Calculated properties

r2SCAN gives Ca₂MgN₂ in Cmc2₁, #36 a crystal density of 2.98 g/cm^3, an E_hull (compound itself excluded from the hull) of 58 meV atom⁻¹ and an energy of cohesion of 4.00 eV per atom. r²SCAN+U+rVV10 predicts that lithium cuprate in Immm, #71 has a total magnetic moment per atom of 0.0 μB/atom. As measured, it has a saturation moment per atom of 0.198 μB (single crystal, in a saturating field, 1.45 K, pulsed-field magnetization to 60 T).